Relaxed structures from a DFT study of interstitial Pd in CeO2 (Fm-3m)

They can include metastable forms and reference structures, such as a clean host or a free molecule. Learned potentials proposed many of the starting structures, and made any amorphous part.

A periodic cell (Ce20O40Pd, charge +6), relaxed in DD-RSH-CAM:
61
Lattice="-2.7188 5.4377 8.1565 8.1565 5.4377 2.7188 -8.1565 5.4377 -2.7188" pbc="T T T"
O -6.844 6.927 -1.356
O -4.094 6.939 -1.36
Ce -0.403 5.39 -0.068
Ce -5.44 5.485 -0.023
Ce -2.706 8.097 0.061
Ce -2.72 2.747 0.15
O -1.359 6.849 1.333
O 1.273 9.547 1.317
O -4.117 4.038 1.353
O -1.439 4.062 1.406
O 1.186 4.85 1.418
O -4.071 6.741 1.363
O -6.79 6.785 1.429
O 2.959 6.929 1.431
O -4.1 9.404 1.393
O -1.416 9.559 1.431
Ce -2.775 5.407 2.725
Ce -5.421 8.125 2.699
Ce -0.1 2.656 2.838
Ce 8.046 5.503 2.763
Ce -0.148 8.263 2.78
Ce -2.743 10.877 2.808
Ce 2.7 5.321 3.094
O -1.496 6.776 4.039
O 1.26 6.8 3.994
O -6.796 9.479 3.977
O 1.312 9.529 3.989
O -9.632 9.637 4.012
O -1.391 4.043 4.073
O 1.308 4.017 4.077
O -4.229 6.781 4.085
O -4.104 9.504 4.077
O -4.097 12.252 4.085
O 4.055 6.733 4.152
O 6.748 6.826 4.176
O -1.38 9.452 4.155
O -1.364 12.211 4.222
Ce -0.129 5.493 5.333
Ce 0.097 10.763 5.297
Ce -2.877 8.046 5.41
Ce 2.702 8.139 5.403
Ce -5.458 10.888 5.366
Ce -2.822 13.621 5.415
O -1.408 6.901 6.733
O 1.472 9.377 6.669
O -6.865 9.686 6.748
O -4.164 12.203 6.738
O -4.096 6.718 6.813
O 1.303 6.694 6.76
O -4.138 9.423 6.789
O 4.13 9.502 6.823
O -1.153 9.757 7.027
O 1.012 11.977 7.022
O -1.525 12.333 7.456
Ce 0.049 7.968 8.048
Ce -0.049 14.052 8.025
Ce 2.785 10.754 8.109
Pd -0.304 11.034 8.265
O 0.957 9.786 9.247
O 3.912 9.449 9.538
O 1.631 12.314 9.553

A periodic cell (Ce20O40Pd, charge +5, net moment 1 μB), relaxed in DD-RSH-CAM with forces of up to 0.16 eV/Å left:
61
Lattice="-2.7188 5.4377 8.1565 8.1565 5.4377 2.7188 -8.1565 5.4377 -2.7188" pbc="T T T"
O -6.806 6.796 -1.436
O -4.059 6.796 -1.332
Ce -5.358 5.337 -0.106
Ce -2.728 2.71 -0.018
Ce -0.061 5.425 0.04
Ce -2.751 8.173 0.024
O -4.074 4.068 1.28
O -6.516 6.609 1.29
O -1.402 6.797 1.348
O 1.301 6.79 1.302
O -1.37 9.515 1.344
O -1.345 4.115 1.391
O 1.376 4.108 1.361
O 4.036 4.1 1.394
O -4.065 6.79 1.404
O -4.073 9.551 1.385
O -6.895 9.159 1.464
O 1.375 9.497 1.462
Ce 0.052 2.726 2.445
Ce -2.783 5.487 2.668
Ce 2.743 5.486 2.662
Ce 8.106 5.462 2.734
Pd -8.114 8.121 2.686
Ce -0.059 8.105 2.711
Ce -5.239 8.161 2.749
Ce -2.742 10.84 2.659
O -7.152 9.384 3.924
O 4.052 6.789 4.038
O -1.429 6.739 4.05
O 1.331 6.655 4.055
O -4.125 6.821 4.129
O 6.723 6.822 4.128
O 1.329 9.325 4.143
O -1.425 9.493 4.072
O -4.174 9.558 4.104
O -3.916 12.261 4.074
O -0.726 12.255 4.119
O -9.735 9.705 4.228
O -1.198 3.87 4.354
Ce 2.773 8.105 5.396
Ce 0.057 10.562 5.448
Ce -0.074 5.654 5.501
Ce -2.763 8.18 5.486
Ce -5.356 10.953 5.488
Ce -2.919 13.726 5.507
O 1.226 12.349 6.518
O -1.243 12.553 6.582
O -6.763 9.534 6.699
O -4.102 6.809 6.828
O 1.449 6.763 6.82
O -1.322 6.964 6.752
O -4.07 9.534 6.835
O -1.358 9.626 6.831
O 4.121 9.568 6.753
O -4.069 12.245 6.809
O 1.421 9.495 6.859
Ce 0.05 8.17 8.194
Ce 2.715 10.88 8.192
Ce -0.109 13.658 8.313
O 3.927 9.53 9.474
O 1.311 12.242 9.462

A periodic cell (Ce20O40Pd, charge +4), relaxed in DD-RSH-CAM:
61
Lattice="-2.7188 5.4377 8.1565 8.1565 5.4377 2.7188 -8.1565 5.4377 -2.7188" pbc="T T T"
O -6.801 6.815 -1.487
O -4.052 6.83 -1.336
Ce -2.72 2.719 -0.002
Ce -5.395 5.423 -0.014
Ce -2.718 8.155 -0.003
Ce -0.031 5.392 0.059
O -6.618 6.564 1.188
O -4.062 4.065 1.323
O -1.337 6.76 1.341
O 1.338 6.788 1.326
O -1.386 9.482 1.33
O -1.327 4.064 1.405
O 1.382 4.085 1.386
O 4.056 4.114 1.372
O -3.954 6.795 1.415
O -4.093 9.532 1.356
O -6.91 9.138 1.474
O 1.363 9.496 1.481
Ce 0.088 2.614 2.518
Ce -2.726 5.445 2.68
Ce 8.114 5.45 2.727
Ce 2.75 5.483 2.655
Ce -5.248 8.083 2.68
Ce -0.049 8.101 2.699
Pd -8.157 8.156 2.716
Ce -2.775 10.82 2.657
O -7.13 9.392 3.927
O -1.425 6.771 4.041
O 4.056 6.79 4.036
O -1.422 9.527 4.04
O 1.339 6.646 4.062
O -4.134 6.783 4.117
O 1.323 9.312 4.149
O -4.18 9.517 4.085
O -3.976 12.233 4.067
O 6.738 6.774 4.151
O -9.694 9.748 4.244
O -1.026 12.357 4.224
O -1.213 3.95 4.391
Ce 2.764 8.115 5.405
Ce 0.075 10.64 5.361
Ce -0.075 5.671 5.509
Ce -2.762 8.195 5.464
Ce -5.382 10.93 5.494
Ce -2.908 13.666 5.471
O 1.213 12.361 6.479
O -1.323 7 6.721
O -6.737 9.538 6.718
O -1.246 12.611 6.677
O -4.095 6.809 6.829
O 1.422 6.784 6.829
O -4.055 9.521 6.833
O 1.425 9.54 6.828
O 4.135 9.529 6.752
O -1.339 9.666 6.808
O -4.063 12.216 6.795
Ce 0.05 8.209 8.17
Ce 2.727 10.866 8.189
Ce -0.088 13.698 8.352
O 3.954 9.516 9.455
O 1.327 12.247 9.464

A periodic cell (Ce20O40Pd, charge +3, net moment 1 μB), relaxed in DD-RSH-CAM:
61
Lattice="-2.7188 5.4377 8.1565 8.1565 5.4377 2.7188 -8.1565 5.4377 -2.7188" pbc="T T T"
O -6.814 6.808 -1.444
O -4.058 6.822 -1.341
Ce -2.719 2.718 -0.003
Ce -5.4 5.423 0.008
Ce -0.022 5.418 0.034
Ce -2.719 8.156 -0.003
O -4.055 4.058 1.339
O -1.315 4.062 1.347
O -6.62 6.582 1.269
O 1.339 6.787 1.335
O -1.379 9.489 1.335
O 1.38 4.086 1.377
O 4.055 4.112 1.362
O -3.971 6.793 1.397
O -1.336 6.761 1.351
O 4.034 6.812 1.366
O -4.097 9.519 1.361
O 1.377 9.504 1.439
O -6.946 9.198 1.46
Ce 0.05 2.656 2.524
Ce -2.695 5.426 2.721
Ce 2.74 5.456 2.679
Ce -5.265 8.047 2.701
Ce -0.035 8.128 2.695
Pd -8.156 8.156 2.716
Ce -2.769 10.831 2.666
O -7.081 9.343 3.953
O -1.407 9.576 4.049
O 1.349 6.663 4.064
O -4.046 6.785 4.099
O 4.057 6.776 4.058
O 6.739 6.777 4.127
O -1.372 6.857 4.059
O 1.337 9.35 4.125
O -4.167 9.513 4.081
O -3.989 12.236 4.07
O -1.39 4.126 4.188
O -9.693 9.729 4.163
O -1.075 12.406 4.198
Ce 2.748 8.107 5.411
Ce 0.086 10.679 5.397
Ce -2.891 13.702 5.45
Ce -0.086 5.632 5.473
Ce -2.748 8.204 5.458
Ce -5.387 10.918 5.484
O -1.337 6.962 6.744
O -6.738 9.534 6.743
O 1.39 12.185 6.681
O -1.21 12.551 6.691
O 1.408 6.735 6.82
O -4.102 6.816 6.812
O -4.056 9.536 6.811
O 1.372 9.454 6.81
O 4.046 9.526 6.771
O -1.349 9.648 6.806
O -4.059 12.23 6.789
Ce 2.695 10.886 8.149
Ce 0.036 8.183 8.174
Ce -0.05 13.656 8.346
O 3.971 9.518 9.472
Ce 5.401 10.888 10.861

A periodic cell (Ce20O40Pd, charge +2), relaxed in DD-RSH-CAM with forces of up to 0.12 eV/Å left:
61
Lattice="-2.7188 5.4377 8.1565 8.1565 5.4377 2.7188 -8.1565 5.4377 -2.7188" pbc="T T T"
O -6.806 6.806 -1.405
Ce -2.701 2.719 0.001
Ce -5.394 5.423 0.016
Ce 0.004 5.437 0.012
Ce -2.705 8.156 0.003
O -4.044 4.059 1.345
O -1.288 4.063 1.291
O -6.614 6.577 1.333
O -1.328 6.778 1.347
O 1.351 6.785 1.344
O 1.401 4.09 1.377
O 4.082 4.095 1.372
O -3.994 6.812 1.359
O 4.041 6.812 1.43
O -4.098 9.517 1.379
O -1.362 9.502 1.355
O 1.402 9.504 1.406
Ce 0.025 2.698 2.532
Ce -2.69 5.443 2.711
Ce 2.75 5.436 2.706
Ce -5.28 8.027 2.736
Pd -8.139 8.155 2.719
Ce -0.009 8.152 2.701
Ce -2.749 10.843 2.682
O -1.499 4.272 4.042
O -7.005 9.273 3.978
O 1.379 6.67 4.058
O -3.971 6.809 4.077
O 4.075 6.771 4.086
O 6.754 6.782 4.115
O -1.309 6.934 4.083
O 1.36 9.367 4.109
O -4.139 9.516 4.081
O -1.379 9.631 4.07
O -9.667 9.734 4.104
O -3.986 12.232 4.075
O 1.173 3.82 4.164
O -1.119 12.477 4.178
Ce -0.089 5.6 5.438
Ce 2.746 8.098 5.42
Ce 0.122 10.713 5.439
Ce -2.844 13.72 5.42
Ce -2.714 8.216 5.454
Ce -5.374 10.902 5.476
O -1.142 12.493 6.712
O 1.413 6.681 6.807
O -4.079 6.815 6.812
O -1.328 6.945 6.768
O 1.342 9.377 6.794
O -6.721 9.527 6.762
O -4.041 9.541 6.791
O 4.004 9.502 6.799
O -1.345 9.64 6.818
O 1.532 12.039 6.834
O -6.76 12.246 6.801
O -4.028 12.234 6.78
Ce -2.729 5.451 8.141
Ce 0.04 8.161 8.177
Ce 2.722 10.871 8.164
Ce 0.008 13.612 8.342
O 4.025 9.499 9.517

A periodic cell (Ce20O40Pd, charge +1, net moment 1 μB), relaxed in DD-RSH-CAM with forces of up to 0.15 eV/Å left:
61
Lattice="-2.7188 5.4377 8.1565 8.1565 5.4377 2.7188 -8.1565 5.4377 -2.7188" pbc="T T T"
O -6.809 6.811 -1.398
O -4.072 6.793 -1.356
Ce -2.703 2.719 0.001
Ce -5.414 5.437 0.025
Ce -2.701 8.156 -0.001
O -1.304 4.067 1.302
O 1.388 4.085 1.332
O -6.655 6.656 1.322
O -1.322 6.792 1.343
O -4.049 4.074 1.368
O 4.072 4.082 1.377
O -4.008 6.819 1.358
O 1.364 6.788 1.387
O 4.057 6.807 1.416
O -4.055 9.514 1.379
O -1.333 9.519 1.359
O 1.404 9.501 1.399
Ce 0.021 2.723 2.563
Ce -2.676 5.434 2.717
Ce 2.724 5.409 2.746
Ce -5.281 8.099 2.73
Pd -8.14 8.156 2.719
Ce 0.004 8.153 2.708
Ce -2.687 10.896 2.719
O -1.447 4.212 4.021
O 1.318 3.976 4.071
O 1.379 6.739 4.09
O -3.996 6.808 4.066
O 4.091 6.782 4.101
O 6.784 6.804 4.072
O -1.312 6.883 4.08
O -6.863 9.411 4.072
O 1.368 9.425 4.107
O -4.079 9.518 4.074
O -1.349 9.571 4.073
O -9.624 9.655 4.115
O -4.044 12.231 4.084
O -1.261 12.338 4.086
Ce -0.042 5.579 5.439
Ce 2.748 8.121 5.428
Ce -2.713 8.19 5.448
Ce 0.075 10.733 5.438
Ce -5.437 10.854 5.438
Ce -2.844 13.651 5.428
O 1.382 6.74 6.802
O -4.075 6.801 6.789
O -1.336 6.886 6.77
O 1.345 9.429 6.795
O -6.749 9.507 6.802
O -4.058 9.529 6.775
O 4.029 9.504 6.809
O -1.346 9.572 6.787
O -4.069 12.234 6.778
O -1.285 12.336 6.805
O 1.481 12.1 6.855
Ce -2.709 5.433 8.13
Ce -2.691 10.905 8.13
Ce 0.031 8.157 8.166
Ce 2.71 10.875 8.158
Ce 0.01 13.59 8.314
O 4.041 9.493 9.517

A periodic cell (Ce20O40Pd), relaxed in DD-RSH-CAM:
61
Lattice="-2.7188 5.4377 8.1565 8.1565 5.4377 2.7188 -8.1565 5.4377 -2.7188" pbc="T T T"
O -6.814 6.8 -1.398
O -4.096 6.791 -1.358
O -4.08 4.063 -1.329
Ce -2.718 2.717 -0.004
Ce -5.441 5.452 0.023
Ce -2.72 8.154 -0.001
O -1.354 4.062 1.321
O 1.343 4.07 1.316
O -6.736 6.742 1.302
O -4.073 4.081 1.374
O 4.058 4.082 1.363
O -4.046 6.809 1.361
O -1.342 6.791 1.352
O 1.376 6.8 1.396
O 4.077 6.81 1.386
O -4.039 9.499 1.363
O -1.338 9.52 1.351
O 1.379 9.508 1.397
Ce 0.001 2.716 2.593
Ce -2.693 5.42 2.719
Ce 2.717 5.419 2.742
Pd -8.173 8.192 2.699
Ce -5.323 8.153 2.716
Ce -0.003 8.158 2.711
Ce -2.693 10.889 2.722
O -1.421 4.134 4.01
O 1.43 4.129 4.012
O 6.8 6.81 4.045
O -1.415 12.177 4.021
O -4.043 6.8 4.06
O -1.339 6.818 4.077
O 1.357 6.817 4.098
O 4.081 6.791 4.092
O -4.043 9.509 4.062
O -1.34 9.496 4.074
O 1.358 9.496 4.098
O -9.582 9.566 4.142
O -6.738 9.562 4.137
O -4.114 12.238 4.09
Ce 0.001 5.558 5.435
Ce -2.724 8.158 5.439
Ce 2.725 8.157 5.43
Ce 0.001 10.772 5.436
Ce -5.463 10.854 5.432
Ce -2.842 13.59 5.437
O -4.081 6.79 6.778
O -1.355 6.817 6.773
O 1.341 6.814 6.794
O -4.082 9.518 6.776
O -1.358 9.497 6.772
O 1.34 9.495 6.795
O 4.04 9.508 6.811
O -4.11 12.246 6.789
O -1.414 12.18 6.856
O 1.415 12.18 6.85
Ce -2.713 10.891 8.129
Ce 2.694 10.891 8.149
Ce 0.006 8.157 8.159
Ce 0 13.59 8.269
O 4.041 9.499 9.508
Ce 5.441 10.855 10.848

A periodic cell (Ce20O40Pd, charge -1, net moment 1 μB), relaxed in DD-RSH-CAM:
61
Lattice="-2.7188 5.4377 8.1565 8.1565 5.4377 2.7188 -8.1565 5.4377 -2.7188" pbc="T T T"
O -6.745 6.743 -1.45
O -4.077 4.065 -1.319
Ce -2.715 2.717 -0.002
Ce -5.437 5.447 0.018
Ce -2.703 8.155 -0.006
O -1.421 4.118 1.272
O 1.412 4.126 1.265
O -4.025 6.815 1.348
O -1.33 6.804 1.348
O -1.326 9.507 1.347
O -4.103 4.076 1.383
O -6.68 6.701 1.365
O 1.38 6.811 1.405
O 4.081 6.808 1.395
O -4.017 9.494 1.351
O 1.382 9.496 1.408
Ce 0.001 2.716 2.611
Ce -2.702 5.423 2.71
Ce 2.723 5.424 2.737
Pd -8.17 8.196 2.729
Ce -5.326 8.153 2.709
Ce -0.002 8.158 2.71
Ce -2.701 10.885 2.712
O -4.049 6.8 4.046
O 6.733 6.754 3.995
O -4.046 9.509 4.048
O -1.484 4.176 4.072
O 1.488 4.171 4.077
O -1.343 6.825 4.066
O 1.339 6.824 4.1
O 4.051 6.796 4.099
O -1.343 9.488 4.062
O 1.342 9.489 4.101
O -1.475 12.133 4.082
O -4.139 12.243 4.089
O -9.566 9.563 4.165
O -6.736 9.557 4.163
Ce -0.007 5.554 5.431
Ce -2.727 8.158 5.428
Ce 2.71 8.157 5.43
Ce -0.007 10.778 5.433
Ce -5.46 10.854 5.432
Ce -2.838 13.59 5.424
O -1.365 6.82 6.749
O -1.368 9.494 6.748
O -4.078 6.793 6.754
O 1.326 6.81 6.793
O -4.08 9.515 6.751
O 1.324 9.5 6.795
O 4.012 9.503 6.81
O -6.782 12.233 6.796
O -4.091 12.245 6.785
O -1.4 12.182 6.878
O 1.412 12.185 6.875
Ce -2.709 10.887 8.133
Ce 2.697 10.891 8.149
Ce -2.711 16.296 8.134
Ce 0.005 8.157 8.161
Ce -0.001 13.59 8.275
O 1.372 9.516 9.517
O 4.06 9.5 9.502

A periodic cell (Ce20O40Pd, charge -2), relaxed in DD-RSH-CAM:
61
Lattice="-2.7188 5.4377 8.1565 8.1565 5.4377 2.7188 -8.1565 5.4377 -2.7188" pbc="T T T"
O -6.813 6.801 -1.413
O -4.098 6.797 -1.362
O -4.071 4.062 -1.317
Ce -2.718 2.717 -0.003
Ce -5.436 5.439 0.011
Ce -2.72 8.155 -0.001
O -1.365 4.062 1.311
O 1.344 4.07 1.303
O -6.702 6.702 1.257
O -4.076 4.076 1.377
O 4.057 4.076 1.359
O -4.036 6.81 1.35
O -1.34 6.797 1.355
O 1.376 6.801 1.409
O 4.086 6.809 1.398
O -4.032 9.5 1.351
O -1.338 9.514 1.355
O 1.377 9.508 1.409
Ce -0.002 2.715 2.641
Ce -2.704 5.432 2.715
Ce 2.721 5.432 2.73
Pd -8.172 8.183 2.707
Ce -5.371 8.153 2.713
Ce 0.007 8.158 2.721
Ce -2.705 10.877 2.716
O -1.463 4.169 3.977
O 1.46 4.165 3.973
O 6.791 6.81 4.032
O -1.459 12.14 3.981
O -4.026 6.801 4.059
O -1.333 6.827 4.074
O 1.362 6.825 4.101
O 4.079 6.797 4.095
O -4.026 9.508 4.06
O -1.334 9.486 4.072
O 1.363 9.485 4.102
O -4.13 12.239 4.092
O -9.612 9.606 4.181
O -6.694 9.604 4.173
Ce 0.001 5.516 5.436
Ce -2.713 8.157 5.428
Ce 2.714 8.158 5.44
Ce 0.001 10.812 5.435
Ce -5.451 10.867 5.436
Ce -2.796 13.591 5.439
O -4.078 6.797 6.775
O -1.36 6.827 6.769
O 1.335 6.826 6.797
O -4.079 9.513 6.773
O -1.362 9.487 6.769
O 1.334 9.487 6.798
O 4.024 9.507 6.811
O -4.121 12.247 6.801
O -1.452 12.142 6.897
O 1.461 12.143 6.887
Ce -2.72 5.431 8.14
Ce -0.006 8.158 8.148
Ce -2.718 10.878 8.14
Ce 2.705 10.879 8.154
Ce 0.004 13.591 8.223
O 4.033 9.499 9.519

A periodic cell (Ce20O40Pd, charge -2), relaxed in DD-RSH-CAM:
61
Lattice="-2.7188 5.4377 8.1565 8.1565 5.4377 2.7188 -8.1565 5.4377 -2.7188" pbc="T T T"
O -6.822 6.805 -1.418
O -4.075 4.057 -1.325
Ce -2.719 2.717 -0.003
Ce -5.43 5.444 0.012
Ce -2.719 8.155 -0.002
O -6.771 6.7 1.24
O -1.362 4.058 1.319
O 1.335 4.067 1.298
O -3.987 6.754 1.291
O -3.985 9.557 1.292
O -4.069 4.067 1.357
O -1.311 6.799 1.384
O 1.384 6.805 1.414
O 4.082 6.815 1.39
O -1.31 9.512 1.383
O 1.385 9.505 1.414
Ce 0.004 2.717 2.601
Ce -2.7 5.425 2.721
Ce 2.727 5.428 2.73
Pd -8.161 8.173 2.711
Ce -5.33 8.155 2.716
Ce 0.006 8.156 2.726
Ce -2.7 10.885 2.722
O -1.377 4.17 3.967
O 1.389 4.17 3.954
O 6.794 6.815 4.041
O -1.375 12.139 3.973
O -4.177 12.195 4.028
O -3.979 6.757 4.123
O -1.314 6.828 4.086
O 1.37 6.819 4.104
O 4.086 6.807 4.075
O -1.314 9.483 4.084
O 1.37 9.491 4.105
O -3.979 9.553 4.123
O -9.544 9.608 4.196
O -6.779 9.607 4.183
Ce 0 5.549 5.435
Ce -2.727 8.156 5.44
Ce 2.727 8.156 5.429
Ce 0 10.771 5.435
Ce -5.456 10.862 5.43
Ce -2.83 13.592 5.435
O 3.978 9.553 6.748
O -4.086 6.807 6.795
O -1.369 6.82 6.765
O 1.314 6.828 6.784
O -4.086 9.504 6.793
O -1.371 9.492 6.765
O 1.314 9.484 6.785
O -6.845 12.237 6.767
O -1.384 12.14 6.912
O 1.375 12.141 6.898
O -4.169 12.191 6.86
Ce -0.006 8.157 8.143
Ce -2.725 10.882 8.139
Ce 2.7 10.886 8.148
Ce -0.003 13.592 8.266
O 1.311 9.512 9.487
O 3.986 9.557 9.577
Ce 5.43 10.865 10.858

A periodic cell (Ce20O40Pd, charge +2, net moment 2 μB), relaxed in DD-RSH-CAM:
61
Lattice="-2.7188 5.4377 8.1565 8.1565 5.4377 2.7188 -8.1565 5.4377 -2.7188" pbc="T T T"
O -6.818 6.81 -1.444
O -4.088 6.801 -1.344
Ce -2.718 2.718 -0.003
Ce -5.419 5.437 0.013
Ce -2.719 8.156 -0.003
O -6.664 6.655 1.245
O 1.368 4.091 1.336
O -1.326 6.783 1.336
O -1.349 9.511 1.338
O -4.064 4.071 1.351
O -1.338 4.074 1.368
O 4.045 4.091 1.376
O -3.982 6.798 1.397
O 1.351 6.783 1.376
O -4.05 9.523 1.367
O 1.381 9.501 1.438
Ce 0.049 2.68 2.549
Ce -2.689 5.418 2.716
Ce 2.724 5.421 2.725
Ce -5.271 8.111 2.693
Ce -0.026 8.131 2.701
Pd -8.157 8.156 2.716
Ce -2.705 10.876 2.705
O -1.382 6.802 4.05
O -6.946 9.489 4.042
O 1.349 3.912 4.096
O 1.35 6.722 4.088
O -4.073 6.787 4.098
O 4.072 6.786 4.07
O 6.763 6.801 4.09
O 1.345 9.402 4.121
O -4.12 9.516 4.077
O -1.387 9.508 4.053
O -4.036 12.233 4.073
O -1.211 12.26 4.109
O -1.322 4.046 4.202
O -9.649 9.657 4.186
Ce 2.75 8.129 5.413
Ce 0.044 10.7 5.392
Ce -5.451 10.873 5.446
Ce -0.044 5.612 5.477
Ce -2.749 8.182 5.456
Ce -2.885 13.638 5.457
O -1.344 6.91 6.748
O 1.322 12.265 6.668
O -4.092 6.803 6.799
O 1.388 6.803 6.817
O -6.763 9.511 6.78
O -4.071 9.525 6.799
O 1.382 9.509 6.82
O 4.074 9.525 6.771
O -1.349 9.59 6.782
O -4.106 12.226 6.784
O -1.349 12.4 6.774
Ce -2.724 10.889 8.144
Ce 0.026 8.18 8.169
Ce 2.689 10.893 8.154
Ce -0.049 13.631 8.32
O 3.982 9.513 9.473
O 1.338 12.238 9.502
Ce 5.419 10.875 10.856

A periodic cell (Ce20O40Pd, charge +3, net moment 3 μB), relaxed in DD-RSH-CAM:
61
Lattice="-2.7188 5.4377 8.1565 8.1565 5.4377 2.7188 -8.1565 5.4377 -2.7188" pbc="T T T"
O -6.789 6.791 -1.367
O -4.096 4.085 -1.343
O -4.078 6.79 -1.348
Ce -2.719 2.718 -0.003
Ce -5.428 5.444 0.009
Ce -2.719 8.156 -0.003
O -1.342 4.084 1.338
O -1.359 6.79 1.342
O -1.359 9.521 1.343
O -4.065 4.084 1.356
O 1.368 4.082 1.352
O 4.078 4.084 1.371
O -6.836 6.845 1.411
O -4.06 6.791 1.375
O 1.351 6.792 1.361
O 4.061 6.79 1.375
O -4.06 9.522 1.374
O 1.351 9.52 1.361
Ce 0.019 2.717 2.542
Ce -2.708 5.431 2.705
Ce 2.729 5.431 2.727
Pd -8.156 8.156 2.716
Ce -5.265 8.156 2.735
Ce -0.03 8.156 2.688
Ce -2.707 10.88 2.706
O -9.476 9.466 4.021
O -6.853 9.464 4.036
O -1.304 4.027 4.115
O 1.32 4.025 4.13
O -4.075 6.791 4.084
O -1.364 6.802 4.068
O 1.367 6.801 4.071
O 4.092 6.79 4.075
O 6.814 6.789 4.056
O -4.075 9.52 4.084
O -1.364 9.51 4.068
O 1.366 9.509 4.073
O -4.081 12.229 4.067
O -1.303 12.285 4.115
Ce 0 5.623 5.434
Ce 2.747 8.155 5.405
Ce 0.001 10.689 5.436
Ce -5.449 10.869 5.445
Ce -2.891 13.593 5.415
Ce -2.747 8.156 5.465
O -1.32 12.286 6.739
O -4.091 6.79 6.795
O -1.365 6.803 6.797
O 1.364 6.801 6.801
O -4.091 9.522 6.794
O -1.367 9.51 6.799
O 1.364 9.509 6.802
O 4.075 9.52 6.786
O -4.097 12.227 6.777
O 1.304 12.284 6.754
Ce -2.728 10.881 8.142
Ce 0.031 8.155 8.182
Ce 2.708 10.881 8.164
Ce -0.019 13.594 8.328
O 4.06 9.521 9.494
Ce 5.429 10.868 10.86

A periodic cell (Ce20O40Pd, charge +6), relaxed in r2SCAN with forces of up to 0.24 eV/Å left:
61
Lattice="-2.7188 5.4377 8.1565 8.1565 5.4377 2.7188 -8.1565 5.4377 -2.7188" pbc="T T T"
O -6.845 6.917 -1.345
Ce -0.395 5.403 -0.058
Ce -5.446 5.479 -0.014
Ce -2.729 8.127 0.049
Ce -2.737 2.757 0.127
O 1.275 9.534 1.315
O -4.118 4.079 1.361
O -1.432 4.053 1.398
O 1.196 4.694 1.405
O -6.783 6.771 1.419
O -4.071 6.78 1.361
O -1.339 6.841 1.356
O 2.882 6.919 1.446
O -4.081 9.426 1.414
O -1.419 9.548 1.411
Ce -2.773 5.426 2.734
Ce -5.435 8.102 2.732
Ce -0.071 2.685 2.792
Ce 8.047 5.498 2.754
Ce -0.124 8.247 2.757
Ce -2.731 10.876 2.806
Ce 2.711 5.31 3.102
O 1.253 6.79 3.962
O -6.789 9.519 3.976
O 1.325 9.505 3.987
O -9.629 9.625 4.002
O 1.308 3.995 4.096
O -1.393 4.063 4.058
O -4.207 6.768 4.086
O -1.482 6.812 4.055
O -4.104 9.483 4.08
O -4.088 12.239 4.1
O 4.045 6.766 4.157
O 6.753 6.817 4.177
O -1.392 9.481 4.152
O -1.358 12.226 4.222
Ce -0.119 5.492 5.342
Ce 0.069 10.782 5.297
Ce -2.839 8.103 5.431
Ce 2.695 8.151 5.415
Ce -5.457 10.897 5.371
Ce -2.787 13.607 5.428
O 1.304 6.718 6.731
O 1.443 9.409 6.694
O -4.131 6.758 6.829
O -1.43 6.874 6.757
O -4.15 9.454 6.779
O 4.113 9.492 6.82
O -6.847 9.647 6.769
O -4.166 12.236 6.754
O -6.809 12.344 6.783
O -1.203 9.697 6.975
O 1.032 12.021 7.018
O -1.513 12.306 7.36
Ce -0.034 14.039 8.022
Ce 0.024 7.979 8.07
Ce 2.79 10.774 8.113
Pd -0.305 10.99 8.245
O 0.997 9.748 9.292
O 3.941 9.473 9.547
O 1.578 12.311 9.567
